Calculated properties

compound  space group  case  measured  functional  result
RbTl2BiSe3  No. 198  -  -  r2SCAN+rVV10  K_0 21 GPa
Sc2Pd6B  No. 166  (11-20)-oriented surface  -  DFT-r2SCAN  γ_surf 1.7 J/m2
Ni4V9O27  P-1  -  -  r2SCAN+U  calculated density 4.31 g/cm³; E_hull (compound itself excluded from the hull) 32 meV per atom
FeNbO4  C2/m  -  volume 12.11 Å³/atom (diffraction)  r2SCAN+U  V/N 13 Å³ per atom